Computed values

NOP [P-4]; GGA-PBEsol; formation energy from the elements -1.17 eV atom⁻¹ [experiment: NOP (alloy, I-42d): formation enthalpy = -371.7 kJ/mol, or -1.284 eV/atom (298 K, high-temperature solution calorimetry in sodium molybdate melt)]
Y2Rh2PbSi [Imma]; r²SCAN+SOC; formation energy from the elements -0.83 eV atom⁻¹
GeLaPt [I4_1md]; GGA-PBEsol; formation energy from the elements -1.09 eV atom⁻¹
PdZr2 [I4/mcm]; BLYP; formation energy from the elements -0.48 eV atom⁻¹
AgGaHP [P3m1]; PET-MAD-S 1.6 (machine-learned potential); formation energy from the elements 0.11 eV atom⁻¹
Cd2PtAg [Pmmm]; MS-PBEl; formation energy from the elements -0.17 eV atom⁻¹
CrCuGa2Rh4 [P4/mmm]; r²SCAN+rVV10; formation energy from the elements -0.49 eV atom⁻¹
AuInNi [F-43m]; GGA-PBEsol; formation energy from the elements -0.05 eV atom⁻¹
LaPdZn2Al [Imm2]; BEEF-vdW; formation energy from the elements -0.54 eV atom⁻¹
HfMoP4Ta2 [Pmm2]; SCAN (remark: doubtful: it includes the strain energy of another functional's geometry); formation energy from the elements -0.94 eV atom⁻¹
BLiO4Si [I-4]; HSE06; formation energy from the elements -2.73 eV atom⁻¹
CdSeTeZn [I2_12_12_1]; GGA-PBEsol; formation energy from the elements -0.48 eV atom⁻¹
AlGa2InSb4 [P-42m]; PET-MAD-S 1.6 (machine-learned potential); formation energy from the elements -0.23 eV atom⁻¹
Al3As3Ga4Sb4 [R3m]; LDA (remark: doubtful: it includes the strain energy of another functional's geometry); formation energy from the elements -0.21 eV atom⁻¹
Br6HgInNa [P312]; PET-OMat-S+D3(BJ) (machine-learned potential); formation energy from the elements -1.11 eV atom⁻¹
Ga2La2Se3Te [Pm]; GGA-PBEsol; formation energy from the elements -1.34 eV atom⁻¹